DFT results

Mn<sub>2</sub>FeGa (space group #123)
functional: r²SCAN
remark: doubtful: it relaxed to a cell whose proportions differ from the given one's by over 8%
net magnetization: 2.31 μB/atom
measured: Mn2FeGa (tetragonal Heusler (D0_22-type), I4/mmm): saturation moment per atom = 0.1775 μB (5 K, magnetometry)

Ir3PtNi2 (space group P3m1)
functional: HSE06
remark: doubtful: the cells may be in different spin or electronic states, so their differences needn't come from the stated change
net magnetization: 0.48 μB/atom